3R delafossite CuYO<sub>2</sub> by PBE -> calculated smallest direct gap 2.806 eV
HfSnO4 [Cmmm], -1% uniaxial strain along [010] by PBE -> V/N 12.6 Å³/atom
orthorhombic Ti-Nb-Mo compound TiNbMo<sub>2</sub> [Imm2], +0.8% (001) biaxial strain by rev-vdW-DF2 -> N(E) within ~0.2 eV of E<sub>F</sub> 0.893 states/eV per atom, strain energy 1.944 meV atom⁻¹, mean in-plane stress σ<sub>∥</sub> (positive = tensile) 2.155 GPa
LiGaO2 [P4/mmm], -0.8% uniaxial strain along [001] by PW91 -> average electron effective mass 0.21 mₑ
tetragonal lead zirconium hafnium oxide Pb<sub>2</sub>ZrHfO<sub>6</sub> [P4mm] by revPBE (remark: doubtful: it includes the strain energy of another functional's geometry) -> energy relative to the Cm phase 13.07 meV atom⁻¹
orthorhombic barium lanthanum arsenide Ba<sub>3</sub>LaAs<sub>2</sub> [Immm] by PBEsol -> calculated band gap 0.00 eV
orthorhombic indium gallium phosphide In<sub>2</sub>GaP<sub>3</sub> [Imm2], under uniaxial strain of -2.4% in the [001] direction by GW (G0W0@PBE) -> calculated smallest direct gap 1.464 eV
rhombohedral indium gallium selenide InGaSe<sub>2</sub> [R3m] by GW (G0W0@PBEsol) -> calculated smallest direct gap 1.052 eV
WReS3Se [P3m1] by rSCAN (remark: doubtful: it includes the strain energy of another functional's geometry) -> E<sub>f</sub> -0.54 eV atom⁻¹
monoclinic Ge1 Ni2 Pt2 Si3 [Pm], -1% (010) biaxial strain by LDA -> N(E) within ~0.2 eV of E<sub>F</sub> 0.331 states/eV per atom
tetragonal Sr<sub>2</sub>NiWO<sub>6</sub> (strontium nickel tungstate) [P4/mcc] by PBEsol (remark: not the ground state) -> ρ 7.122 g/cm³, ⟨d<sub>NN</sub>⟩ 2.065 Å, a-axis length 5.468 Å, c-axis lattice parameter 8.013 Å [lab value: Sr2NiWO6 (tetragonal double perovskite, I4/m): density 6.97 g/cm³ (powder, nanostructure, 292 K, X-ray density, nanocrystalline, 49 nm crystallites, XRD Rietveld refinement)]
B2 TiAu by PBEsol -> V/N 16.8 Å³/atom [lab value: volume 17.23 Å³/atom (diffraction)]
hexagonal zirconium molybdenum phosphide ZrMoP [P-62m], +1.6% (0001) biaxial strain, out-of-plane dimension fixed by PBEsol -> N(E<sub>F</sub>) 0.439 states/eV per atom, strain energy 11.99 meV atom⁻¹, mean in-plane stress σ<sub>∥</sub> (positive = tensile) 7.641 GPa
tetragonal Mn-Co-Pt compound MnCo<sub>6</sub>Pt [P4/mmm], under uniaxial strain of -2% in the [110] direction by PBEsol (remark: doubtful) -> N(E) within ~0.2 eV of E<sub>F</sub> 1.124 states/eV per atom, spin polarisation of the electronic states near the Fermi level -52.01 %, largest on-site spin moment 2.448 μB, strain energy 5.364 meV atom⁻¹, uniaxial stress (+ tensile, − compressive) -8.151 GPa
CoNi3O4 [Cmmm], +3% uniaxial strain along [001], other dimensions held by PBE -> ⟨d<sub>NN</sub>⟩ 2.104 Å, distance from cobalt to the closest atom in its first coordination shell 2.096 Å, maximum distance from Co to its first-shell neighbors 2.179 Å
trigonal lutetium yttrium nickel antimonide LuY<sub>2</sub>Ni<sub>3</sub>Sb<sub>3</sub> [P3m1] by PBE -> calculated smallest direct gap 0.944 eV
PbTiO2S [P4/mmm], at 7.5 GPa by PBE -> V/N 14.8 Å³/atom
2H-ScCuO<sub>2</sub> [P6<sub>3</sub>/mmc], +1.6% (0001) biaxial strain by PET-OMat-S (machine-learned potential) -> V/N 13.4 Å³/atom [lab value: unstrained ScCuO2 (P63/mmc): volume 12.78 Å³/atom (11 K, diffraction)]
ScBi2FeO6 [R3], +2.25% shear strain between [11-20] and [0001] by r²SCAN+rVV10 (remark: not the ground state) -> total magnetic moment per atom 0.50 μ_B/atom
tetragonal lead tin sulfide Pb<sub>3</sub>Sn<sub>2</sub>S<sub>7</sub> [I4/mmm] by PBEsol (remark: doubtful) -> N(E) within ~0.4 eV of E<sub>F</sub> 0.192 states/eV per atom
stannite Cu<sub>2</sub>ZnGeTe<sub>4</sub>, +1% (001) biaxial strain, out-of-plane dimension fixed by r2SCAN -> strain energy 1.809 meV atom⁻¹, mean in-plane stress σ<sub>∥</sub> (positive = tensile) 1.103 GPa
Fe [Im-3m], -0.8% biaxial strain in the (001) plane by PBE -> total magnetic moment per atom 2.08 μ_B/atom [lab value: unstrained Fe (Im-3m): saturation moment per atom 2.22 μB (ground state)]
cubic N8 Si5 Zr1 [F-43m] by GLLB-SC -> average electron effective mass 0.55 mₑ
monoclinic vanadium tantalum niobium oxide V<sub>2</sub>TaNbO<sub>8</sub> [C2/m], -1.5% (100) biaxial strain by LDA -> V/N 10.4 Å³/atom
Ru2B3 [P63/mmc], -0.5% biaxial strain in the (0001) plane by r2SCAN -> N(E) within ~0.2 eV of E<sub>F</sub> 0.192 states/eV per atom, strain energy 0.876 meV atom⁻¹, mean in-plane stress σ<sub>∥</sub> (positive = tensile) -3.216 GPa
GeO (germanium(II) oxide), ultrathin sheet by HSE06 -> ionization potential (IP) 6.26 eV
rock-salt AlSb [Fm-3m] by r2SCAN -> V/N 23.5 Å³/atom [lab value: AlSb (F-43m): volume 28.86 Å³/atom (diffraction)]
Ge2ScGaTe5 [R3m] by LDA -> E<sub>f</sub> -0.42 eV atom⁻¹
S5 Se3 Zr4, ultrathin sheet by LDA -> ionization potential (IP) 6.05 eV
Co3Ni2Cu3Al8 [Pmm2], at 10 GPa by LDA (remark: doubtful: the smearing may have much effect on the result) -> total magnetic moment per atom 0.00 μ_B/atom
trigonal tantalum niobium carbide TaNbC [P-3m1], +1.5% (11-20) biaxial strain by PBE -> a-axis length 3.160 Å, c-axis lattice parameter 10.09 Å, ρ 11.01 g/cm³, ⟨d<sub>NN</sub>⟩ 2.196 Å, distance from carbon to the closest atom in its first coordination shell 2.193 Å, maximum distance from C to its first-shell neighbors 2.233 Å
cubic Fe-Hg-Cd compound Fe<sub>2</sub>HgCd [Fm-3m] by PBE (remark: not the ground state) -> N(E) within ~0.2 eV of E<sub>F</sub> 1.823 states/eV per atom, average v<sub>F</sub> 1.559 10⁵ m/s, largest on-site spin moment 2.764 μB